Simulation summary

BaMo4O8(PO4)2 [#121] by r²SCAN+U => cell volume per atom 13.7 Å³ per atom [observed: volume 13.55 Å³/atom (diffraction)]
La3Mg7Tl4 [Immm] by DFT (r2SCAN) => cell volume per atom 26.8 Å³ per atom
Tc3Tl2S2 [#12] by r²SCAN+rVV10 => cell volume per atom 19.1 Å³ per atom
Hf4InC3 [#194] by DFT (r2SCAN) => cell volume per atom 15.1 Å³ per atom
ZrGe2 (zirconium digermanide) [#63] by DFT (r2SCAN) => cell volume per atom 18.3 Å³ per atom [observed: volume 17.78 Å³/atom (diffraction)]
La3Zn3Ga2 [#63] by DFT (r2SCAN) => cell volume per atom 23.7 Å³ per atom
LaGeH [#63] by DFT (r2SCAN) => cell volume per atom 18.5 Å³ per atom
ThSiTe [#139] by r²SCAN+rVV10 => cell volume per atom 26.6 Å³ per atom
Nd2SnTe [#141] by hybrid DFT (HSE06) => cell volume per atom 32.4 Å³ per atom
HoIrSi2 [Cmcm] by DFT (r2SCAN) => cell volume per atom 17.6 Å³ per atom
ThZnGe2 [#139] by r²SCAN+rVV10 => cell volume per atom 20.8 Å³ per atom
Pt2S3 (platinum sesquisulfide) [#65] by r²SCAN+D4 => cell volume per atom 18.3 Å³ per atom
LaAuO3 [#57] by DFT (r2SCAN) => cell volume per atom 15.1 Å³ per atom [observed: volume 15.02 Å³/atom (diffraction)]
Nb8Mo [#69] by r²SCAN+rVV10 => cell volume per atom 17.6 Å³ per atom
Tm10In3Sb3 [P-62m] by r²SCAN+rVV10 => cell volume per atom 26.4 Å³ per atom
1:2 ordered perovskite barium zinc tantalate by r²SCAN+rVV10 => cell volume per atom 13.6 Å³ per atom